Comparing methods with experiment: band gap

### Ge(SeO3)2 (P21/c)
| source | value | notes |
|---|---|---|
| LDA | 3.96 eV | calculated |
| mBJ | 5.71 eV | calculated |
| HSE06 | 5.83 eV | calculated |
| measured | 5.27 eV | powder, optical diffuse reflectance |

### ZnP2 (P41212)
| source | value | notes |
|---|---|---|
| PBEsol | 1.34 eV | calculated |
| r2SCAN | 1.64 eV | calculated |
| r2SCAN+rVV10 | 1.58 eV | calculated |
| measured | 2.21 eV | optical spectra |
| measured | 2.1 eV | single crystal, indirect gap |

### Ag2CdP2S6 (C2/c)
| source | value | notes |
|---|---|---|
| HSE06 | 2.92 eV | calculated |
| HLE17 | 2.68 eV | calculated |
| LDA | 1.65 eV | calculated |
| measured | 2.49 eV | 298 K, diffuse reflectance |

### famatinite-type Cu3AsSe4
| source | value | notes |
|---|---|---|
| HSE06 | 0.00 eV | calculated |
| PBEsol | 0.00 eV | calculated |
| r2SCAN | 0.00 eV | calculated |
| measured | 0.88 eV | 298 K |